Calculations on norsethite BaMg(CO3)2 (R-3c) with a hybrid's calculation of manganese's light (HSE06 ΔSCF on r²SCAN+U's structure, scaled to measurement) yield an energy of Mn²⁺'s emission of 1.91 eV.
Calculations on CsCaZrF7 (Cmcm) with a hybrid's calculation of manganese's light (HSE06 ΔSCF on r²SCAN+U's structure, scaled to measurement) yield an energy of Mn²⁺'s emission of 2.38 eV.
With a hybrid's calculation of manganese's light (HSE06 ΔSCF on r²SCAN+U's structure, scaled to measurement), we obtain for CdZnSiS4 (I-4) (ion: Mn2+, site: Zn) an energy of Mn²⁺'s emission of 1.90 eV.
Calculations on Li2MgGeO4 (Pmn21) with a hybrid's calculation of manganese's light (HSE06 ΔSCF on r²SCAN+U's structure, scaled to measurement) yield an energy of Mn²⁺'s emission of 2.32 eV.
Calculations on LiZnVO4 (Pna21) with a hybrid's calculation of manganese's light (HSE06 ΔSCF on r²SCAN+U's structure, scaled to measurement) yield an energy of Mn²⁺'s emission of 2.17 eV.
With a hybrid's calculation of manganese's light (HSE06 ΔSCF on r²SCAN+U's structure, scaled to measurement), we obtain for MgAl2Cl8 (C2/c) an energy of Mn²⁺'s emission of 2.04 eV.
With a hybrid's calculation of manganese's light (HSE06 ΔSCF on r²SCAN+U's structure, scaled to measurement), we obtain for BaSrZnCl6 (P21) an energy of Mn²⁺'s emission of 1.80 eV.
With a hybrid's calculation of manganese's light (HSE06 ΔSCF on r²SCAN+U's structure, scaled to measurement), we obtain for MgZnSnO4 (Imma) an energy of Mn²⁺'s emission of 2.46 eV.